Rh2SrGe2 (I4/mmm, tetragonal)
functional: DFT-r2SCAN
volume per atom: 19.1 A^3/atom

BaAgBi (P63/mmc)
functional: DFT-r2SCAN
volume per atom: 33.5 A^3/atom
measured: volume = 32.17 Å³/atom (293 K, diffraction)

Ti5NbIr6 (Immm)
functional: DFT-r2SCAN
volume per atom: 15.0 A^3/atom

CrTe5 (P2/m, monoclinic)
functional: r2SCAN+rVV10
volume per atom: 29.2 A^3/atom